Computed values

With optB88-vdW, we obtain for LuNi4Ge (F-43m) a volume per atom of 13.5 Å³ per atom. With PBEsol, we obtain for orthorhombic LiMg2Ir3Ni3Ga3 (Imm2) a volume per atom of 12.9 Å³ per atom. Calculations on Rb2AcBiS4 (P2/m) with MACE-MPA-0 (machine-learned potential) (remark: without LO-TO splitting) yield a top zone-centre optical mode of 244 cm⁻¹. With PET-MAD-S 1.6 (machine-learned potential), we obtain for monoclinic Na2Ga2S2TeSe (Pm) a ΔHf of -0.84 eV per atom. Calculations on orthorhombic nickel germanide with r²SCAN yield a DOS near EF (about ±0.2 eV) of 0.298 states/eV per atom. Calculations on trigonal SeP2O6F2 (P-3) with DD-r²SCANH yield a calculated direct band gap of 6.848 eV. With PET-OMat-S (machine-learned potential), we obtain for rhombohedral calcium hexafluorotitanate (R-3) a volume per atom of 18.0 Å³ per atom. In the lab, CaTiF6 (R-3m) shows a volume of 16.99 Å³/atom (diffraction). With PBEsol, we obtain for Mg2Zn3Te5 (I-4m2) a static dielectric constant κ of 10.0. Calculations on monoclinic Fr2CuAgS3O (Cm) with PBEsol (remark: doubtful) yield an ε∞ (isotropic average) of 5.402 and a direction-averaged n(0) of 2.324. Calculations on orthorhombic NbVO5 (Ama2) with HSE06 yield a ΔHf of -2.55 eV per atom. Calculations on Mg2Zn3S2Se3 (R3m) with rVV10 yield a calculated energy gap of 1.47 eV. Calculations on orthorhombic TaZr2MoP4 (Pmm2) with r²SCAN+D3(BJ)-ATM yield a volume per atom of 16.7 Å³ per atom.